LDA gives RuNi3Si4 (Pm) (-0.5% isotropic strain within the (001) plane) a density of states within about 0.2 eV of the Fermi level of 0.228 states/eV per atom.
PBE predicts that In2GaN3 (Cm) (-1.2% uniaxial strain along [001]) has a longest distance from Ga to its first shell of neighbours of 2.036 Å and a mean transverse strain of 0.372 %.
SevenNet-0 (machine-learned potential) predicts that Sc2YN3 (P-3m1) has a volume of 12.6 Å³ per atom.
HSE06@PBE predicts that PbMg5SeTe5 (P3m1) has a calculated band gap of 2.01 eV.
PBEsol+D3 gives GaAl7N8 (Cm) a mean electron mass of 0.29 electron masses.
vdW-DF-C09 gives Sr2HfTiO6 (C2/m) a volume of 12.7 Å³ per atom.
MACE-MPA-0 (machine-learned potential) gives K2CoNiF6 (P4/mmm) a volume of 13.9 Å³ per atom.
AM05 gives TiNbO4 (I-4m2) a net moment of 0.09 μB per atom.
GFN1-xTB (tight binding) gives Ge3C (P-4m2) (remark: without LO-TO splitting) a top optical phonon of 442 cm⁻¹.
PET-OMAD-S (machine-learned potential) predicts that ZrP (Fm-3m) has a volume of 17.9 Å³ per atom. Experimentally, it has a volume of 18.30 Å³/atom (diffraction).
PBE+D3(BJ) gives VWS4 (P-6m2) an energy of formation of -0.97 eV per atom.
r2SCAN gives wurtzite InAs (P63mc) a volume of 28.5 Å³ per atom. When InAs (F-43m) is measured, the volume is 27.79 Å³/atom (diffraction).
LDA gives TiAl3N4 (P-43m) a density of 3.620 g/cm³, a mean distance to the nearest neighbour of 1.896 Å, a lattice constant a of 4.393 Å and a mean distance from the Ti site to its 4 nearest neighbours of 1.943 Å.
r2SCAN gives Y4AsPSe3 (P-6m2) a volume of 27.5 Å³ per atom.
PBEsol gives CoPdAuIn (F-43m) (at 4 GPa) a calculated band gap of 0.00 eV.
PBEsol gives Rb2KVF6 (Fm-3m) a lattice constant a of 8.846 Å, a density of 3.598 g/cm³ and a mean distance to the nearest neighbour of 2.235 Å. Experimentally, it has a = 8.855 Å (elpasolite, powder diffraction) and a density of 3.59 g/cm³ (elpasolite, powder).
PBEsol predicts that InAsO4 (P3121) (+0.8% isotropic strain within the (0001) plane) has a volume of 15.1 Å³ per atom.
EDIP (force field) predicts that hexagonal diamond Si has an energy relative to the I-43m structure of -180.8 meV/atom.
PBE+U gives Gd5Si3C (P63/mcm) a volume of 23.1 Å³ per atom.
HSEsol predicts that Ge5SiN8 (Pm) (+2% isotropic strain within the (100) plane) has a calculated smallest direct gap of 3.745 eV.
PBE gives PtNi5 (Cmmm) (+1% uniaxial strain along [001]) a longest distance from Ni to its first shell of neighbours of 2.592 Å and a mean transverse strain of -0.355 %.
PBE gives CoPd (R-3m) a net moment of 1.07 μB per atom. When CoPd (alloy, Fm-3m) is measured, the saturation moment per atom is 1.165 μB (magnetic induction).
PBE predicts that GaAlAs2 (P3m1) (at 1.5 GPa) has a mean electron mass of 0.07 electron masses.
PBE predicts that Nb2Ni3Ga (P63/mmc) has an energy of formation of -0.30 eV per atom.
r2SCAN gives RuPdNi2Ge4 (Pm) (-1.5% isotropic strain within the (001) plane) a density of states within about 0.2 eV of the Fermi level of 0.303 states/eV per atom, an energy relative to the unstrained cell of 4.999 meV/atom and a mean in-plane stress, positive in tension of -3.688 GPa.
HSE06@PBE predicts that Rb2PtC2 (P-3m1) has a calculated smallest direct gap of 1.860 eV.
PBEsol gives YTe (P-6m2) a density of states within about 0.2 eV of the Fermi level of 1.351 states/eV per atom and a mean Fermi velocity of 2.686 10⁵ m/s.
PBEsol predicts that InScZnO4 (R3m) has a static permittivity of 13.6.
PBE gives ScB2N3 (P3m1) a volume of 8.5 Å³ per atom.
PBE predicts that alpha-quartz GeO2 (P3221) (+2.4% biaxial strain in the (0001) plane) has a strain normal to the (0001) plane of -1.212 %.
PBE predicts that a sheet of Mo2SSe3 (+1.5% biaxial strain in its plane) has a calculated smallest direct gap of 1.472 eV.
PBE predicts that SnSiN2O (Cc) (remark: doubtful) has a hole mass (harmonic mean over directions) of 2.131 m_e.